Calculated properties

Compound & Symmetry & Case & measured & Method & Result \\
\hline
trigonal Al$_2$CaGe$_2$ & P-3m1 & +0.8% [0001] uniaxial strain & unstrained Al2CaGe2 (P-3m1): volume = 21.68 Å³/atom (293 K, diffraction) & DFT (PBE) & average volume per atom 22.0 Å³/atom \\
GeSi2O6 & C222 & +2% uniaxial strain along [010] & - & DFT (PBEsol) & calculated band gap 4.55 eV \\
orthorhombic MgNi$_2$P & Pnma & uniaxially strained by +1% along [001], zero transverse strain & - & DFT (PBEsol) & electronic density of states near the Fermi level (within about 0.4 eV) 0.387 states/eV per atom; energy difference ΔE with respect to the unstrained lattice 0.791 meV/atom; uniaxial stress (tension positive) 1.893 GPa \\
tetragonal ClFSr & P4/nmm & same cell size and shape as BaFCl & - & DFT (PBE) & elastic constant C$_{11}$ 40.26 GPa; elastic constant C$_{12}$ 5.35 GPa; elastic constant C$_{13}$ 10.97 GPa; elastic constant C$_{33}$ -4.54 GPa; elastic constant C$_{44}$ 6.49 GPa \\
orthorhombic Al$_{13}$CdCo$_2$ & Amm2 & biaxial ε$_∥$ = +0.5%, (001) plane & - & DFT (PBE) & electronic density of states near the Fermi level (within about 0.4 eV) 0.436 states/eV per atom; energy difference ΔE with respect to the unstrained lattice 0.421 meV/atom; average in-plane stress (tensile positive) 0.709 GPa \\
B3 OZn & - & - & OZn (P63mc): shear modulus = 45.5 GPa (single crystal, 298 K), Young's modulus = 123 GPa; OZn (wurtzite, P63mc): Poisson's ratio = 0.353 (single crystal, average computed from measured stiffnesses) & MACE-MPA-0+D3(BJ) (machine-learned potential) & shear modulus (VRH average) 39.72 GPa; Young's modulus (Voigt–Reuss–Hill average) 108.7 GPa; elastic constant C$_{11}$ 163.4 GPa; elastic constant C$_{12}$ 125.5 GPa; elastic constant C$_{44}$ 64.91 GPa; ν$_{VRH}$ 0.369 \\
monoclinic GeMg$_3$O$_4$ & Cm & - & - & rev-vdW-DF2 & formation energy per atom -2.40 eV/atom \\
InPS4 & I-4 & - & volume = 23.87 Å³/atom (diffraction) & DFT (PBE) & average volume per atom 26.1 Å³/atom \\